First-principles data

crystal	symmetry	system	experimental value	theory	calculated smallest direct gap [eV]
rhombohedral ZnHgSSe	No. 160	-	-	PBEsol0	1.181
rhombohedral CdPbSSe	No. 160	+3% biaxial strain in the (0001) plane	-	LAK	1.838
tetragonal ordered AlSb0.5As0.5	No. 115	-	-	LDA	0.703
cubic TaAgO3	No. 221	on the lattice of KTaO3	-	HSE06@PBE	4.132
PbTi3O4H6	Fm-3m	at 12 GPa	-	PBE	0.864
rock-salt KCl	No. 225	-	band gap 8.4 eV (direct)	PBEsol+D3(BJ)	5.336
orthorhombic Zn5SSe2Te2	No. 44	-2.4% uniaxial strain along [100]	-	LDA	0.727
sinoite (Si2N2O)	-	+3% biaxial strain in the (100) plane	-	GW (G0W0@PBE)	6.665
trigonal ZnBeO2	No. 156	-	-	GW (G0W0@PBE)	4.056
trigonal AgLiB2H8	No. 156	-	-	rSCAN	3.881
cubic C	No. 227	-	smallest direct gap 7.3 eV (diamond, Γ25'v to Γ15c)	PBE0	7.721
cubic SiC7	No. 215	-	-	HSE06	4.012
orthorhombic VReS3Te	No. 31	-	-	optB88-vdW	0.757
monoclinic Li2H2SbCl	No. 6	at 2.5 GPa	-	PBE	0.753
elpasolite Cs2LiYCl6	Fm-3m	-2.4% uniaxial strain along [001], other dimensions held	unstrained Cs2LiYCl6 (Fm-3m): band gap 7.5 eV (estimate from optical spectroscopy)	HSE06@PBE	6.511
orthorhombic AlB3N4	No. 44	-	-	HSE06	4.424
rhombohedral Al2MgO4	No. 160	-1.5% biaxial strain in the (0001) plane	-	revPBE	4.606
beta-MgH2	No. 205	-	-	r2SCAN	3.907
monoclinic SnLi2CSiO7	No. 11	-	-	HSE06@PBE	5.266
trigonal Al2Ga4PAs5	No. 156	-	-	PBE	0.845
BaSrTi2O6	Cm	+3% biaxial strain in the (001) plane	BaSrTi2O6 (alloy, Pm-3m): smallest direct gap 3.96 eV (film, optical transmittance)	PBE	2.734
CdS	P63mc	-	CdS (cubic, F-43m): band gap 2.5 eV (direct)	PBE0	2.709
rhombohedral ordered Sc0.5In0.5N	No. 166	-0.75% uniaxial strain along [0001]	-	GW (G0W0@PBE)	3.039
orthorhombic GeS2	No. 72	-	-	rVV10	1.682